Q: What does EAM (force field) give for FeCoNi (Imm2) (+1% axial strain in the [010] direction)?
A: The volume is 11.2 A^3/atom.

Task: estimate the r2SCAN+rVV10 result for AlBAs2 (P-6m2).
Answer: volume 23.9 A^3/atom

Q: What does PBEsol give for Sb2CS (R3m)?
A: The volume is 20.2 A^3/atom.

Task: estimate the PBE result for CuAu-type NiPt (remark: doubtful).
Answer: volume 13.4 A^3/atom

Q: What does WC give for Ag4LiF5 (R-3m)?
A: The volume is 12.8 A^3/atom.

Q: What does PET-OMat-S (machine-learned potential) give for Li2CuTeS3I (Cm) (+1% biaxial strain parallel to (010))?
A: The volume is 24.4 A^3/atom.

Task: estimate the PBEsol result for CoNiSi2 (P21).
Answer: volume 10.8 A^3/atom

Q: What does LDA give for SnGeS3Se (P1) (+3% biaxial strain in the (001) plane)?
A: The volume is 25.0 A^3/atom.

Task: estimate the r2SCAN result for fluorite CdF2 (Fm-3m).
Answer: volume 13.1 A^3/atom
Measurements on CdF2 (Fm-3m) find a volume of 13.03 Å³/atom (diffraction).

Task: estimate the PBE result for Mn6SnGe (P4/mmm) (remark: not the ground state).
Answer: volume 13.3 A^3/atom

Q: What does PBEsol give for Zn3As2S2Cl8 (C2/m)?
A: The volume is 26.9 A^3/atom.

Task: estimate the PBE+D3(BJ) result for In2GaP2As (Imm2).
Answer: volume 24.8 A^3/atom

Q: What does PET-OMat-S (machine-learned potential) give for ε-zirconium(II) hydride?
A: The volume is 9.2 A^3/atom.
As measured, it has a volume of 9.25 Å³/atom (diffraction).

Task: estimate the PBEsol result for Ni2In3 (P-3m1) (+2% biaxial strain in the (0001) plane).
Answer: volume 17.8 A^3/atom
As measured, unstrained Ni2In3 (P-3m1) has a volume of 17.65 Å³/atom (diffraction).

Task: estimate the CHGNet 0.3.0 (machine-learned potential) result for elemental silver (C2/m) (-1.2% biaxial strain parallel to (001)) (remark: doubtful).
Answer: volume 17.9 A^3/atom
When unstrained Ag (Fm-3m) is measured, the volume is 17.06 Å³/atom (diffraction).

Q: What does PBE give for 211 MAX phase vanadium aluminium carbide?
A: The volume is 12.0 A^3/atom.

Task: estimate the PET-OMat-S (machine-learned potential) result for Pt3Fe (P4/mmm) (+0.8% axial strain in the [100] direction).
Answer: volume 14.9 A^3/atom
In experiments on unstrained Pt3Fe (Pm-3m), the volume is 14.42 Å³/atom (diffraction).

Task: estimate the PBE result for WMo3N4 (P-6m2).
Answer: volume 10.2 A^3/atom

Task: estimate the PET-OMat-S (machine-learned potential) result for RhCo2Ni (Pmm2).
Answer: volume 11.8 A^3/atom

Q: What does PBEsol give for hexagonal diamond Sn (P63/mmc) (-3% biaxial strain in the (11-20) plane)?
A: The volume is 33.6 A^3/atom.
In experiments on unstrained Sn (I41/amd), the volume is 27.06 Å³/atom (298 K, diffraction).

Q: What does PBE give for Hf2N2O (Cmc21)?
A: The volume is 20.3 A^3/atom.

Task: estimate the optB88-vdW result for Hg6ZnSeTe6 (R3m) (-1% uniaxial strain along [0001]).
Answer: volume 34.6 A^3/atom

Q: What does PBE+D3(BJ) give for 3R-copper(I) aluminate?
A: The volume is 10.0 A^3/atom.
Experiment gives it a volume of 10.04 Å³/atom (diffraction).

Q: What does MACE-MPA-0+D3(BJ) (machine-learned potential) give for GeSiO4 (P2)?
A: The volume is 13.2 A^3/atom.

Task: estimate the GFN1-xTB (tight binding) result for SnGe (Imm2).
Answer: volume 28.4 A^3/atom

Task: estimate the PBEsol result for Nb4AlTe8 (F-43m) (+1.5% biaxial strain parallel to (111)).
Answer: volume 26.5 A^3/atom

Q: What does PBEsol give for Co2FeTl (Fm-3m)?
A: The volume is 13.2 A^3/atom.

Task: estimate the SevenNet-l3i5 (machine-learned potential) result for In3NAs2 (Immm).
Answer: volume 20.3 A^3/atom

Task: estimate the GFN1-xTB (tight binding) result for InGa4P3As2 (R3m) (+2% biaxial strain in the (10-10) plane).
Answer: volume 24.0 A^3/atom

Task: estimate the PBEsol result for HfZrV2Si4 (Pmm2) (under 2.5 GPa pressure).
Answer: volume 15.1 A^3/atom

Task: estimate the LDA result for MgCdTe2 (P4/mmm) (-1.5% uniaxial strain along [001]).
Answer: volume 25.5 A^3/atom

Task: estimate the r2SCAN+D3(BJ)-ATM result for InGaSe2 (R3m).
Answer: volume 27.1 A^3/atom